| Crystal | Space group | Case | Method | Result | experimental value |
|---|---|---|---|---|---|
| ScYAlN3 | P3m1 | - | PET-OMAD-S (machine-learned potential) | frequency of the lowest Γ-point optical mode (negative values denote imaginary frequencies) 77.58 cm⁻¹ | - |
| GaSb | - | +4.5% biaxial strain in the (001) plane | vdW-DF2 | frequency of the lowest Γ-point optical mode (negative values denote imaginary frequencies) 161.8 cm⁻¹ | - |
| Hf3N4 | I-43d | - | GGA-PBEsol | frequency of the lowest Γ-point optical mode (negative values denote imaginary frequencies) 57.38 cm⁻¹; mean high-frequency relative permittivity 6.532; n∞ (orientational average) 2.556; optical birefringence (extraordinary minus ordinary) 0.000 | - |
| hexagonal close-packed Zr | - | +1.5% biaxial strain in the (10-10) plane | GGA-PBE | frequency of the lowest Γ-point optical mode (negative values denote imaginary frequencies) 71.46 cm⁻¹ | - |
| alpha-cristobalite SiO2 | P43212 | - | GGA-PBEsol | frequency of the lowest Γ-point optical mode (negative values denote imaginary frequencies) 45.20 cm⁻¹; mean high-frequency relative permittivity 2.254 | electronic permittivity = 2.21 (in the basal plane) |
| rhombohedral InSc₃Y₃N₇ | #160 | - | PET-OMat-S (machine-learned potential) | frequency of the lowest Γ-point optical mode (negative values denote imaginary frequencies) 63.29 cm⁻¹ | - |
| trigonal HgCdSTe | #156 | +1.6% biaxial strain in the (0001) plane, other dimensions held | r²SCAN | frequency of the lowest Γ-point optical mode (negative values denote imaginary frequencies) 20.28 cm⁻¹ | - |
| orthorhombic Bi₃Ag₅Sb₄ | #25 | - | PET-MAD-S 1.6 (machine-learned potential) | frequency of the lowest Γ-point optical mode (negative values denote imaginary frequencies) -39.35 cm⁻¹ | - |
| hexagonal CdS | #186 | on the lattice of CdSe | MACE-MPA-0 (machine-learned potential) | frequency of the lowest Γ-point optical mode (negative values denote imaginary frequencies) 46.18 cm⁻¹ | - |
| BeCd3S2Se2 | P3m1 | - | PET-OMAD-S (machine-learned potential) | frequency of the lowest Γ-point optical mode (negative values denote imaginary frequencies) 29.22 cm⁻¹ | - |
| tetragonal AuSmSi | #129 | - | MACE-MPA-0 (machine-learned potential) | frequency of the lowest Γ-point optical mode (negative values denote imaginary frequencies) 60.35 cm⁻¹ | - |
| tausonite (TiSrO₃) | - | -1% uniaxial strain along [001] | GGA-PBE | frequency of the lowest Γ-point optical mode (negative values denote imaginary frequencies) -137.8 cm⁻¹ | - |
| L12 Cu₃Pd | #221 | +2% biaxial strain in the (111) plane, other dimensions held | r²SCAN | frequency of the lowest Γ-point optical mode (negative values denote imaginary frequencies) 129.9 cm⁻¹ | - |
| tetragonal In₂AsP | #115 | +1.2% biaxial strain in the (001) plane | GGA-PBEsol | frequency of the lowest Γ-point optical mode (negative values denote imaginary frequencies) 57.07 cm⁻¹ | - |
| LaY2ScO6 | P3m1 | - | MACE-MPA-0 (machine-learned potential) | frequency of the lowest Γ-point optical mode (negative values denote imaginary frequencies) 61.81 cm⁻¹ | - |
| AlN | - | - | GGA-PBE | frequency of the lowest Γ-point optical mode (negative values denote imaginary frequencies) 237.3 cm⁻¹; mean high-frequency relative permittivity 4.542; n∞ (orientational average) 2.131; optical birefringence (extraordinary minus ordinary) 0.051 | electronic permittivity = 4.6, refractive index = 2.15 (wurtzite, 300 K, infrared) |